DFT results

Cs2AuInCl6 (space group P4/mmm) was studied in PET-OMAD-S (machine-learned potential), where its lowest optical phonon at the zone centre (negative if imaginary) equals 32.35 cm⁻¹.

Ba2LaNbO6 (space group No. 12) (under uniaxial strain of -1.5% in the [001] direction) was studied in vdW-DF-cx, where its volume equals 16.0 Å³/atom. Experimentally, unstrained Ba2LaNbO6 (C2/m) has a volume of 15.61 Å³/atom (300 K, diffraction).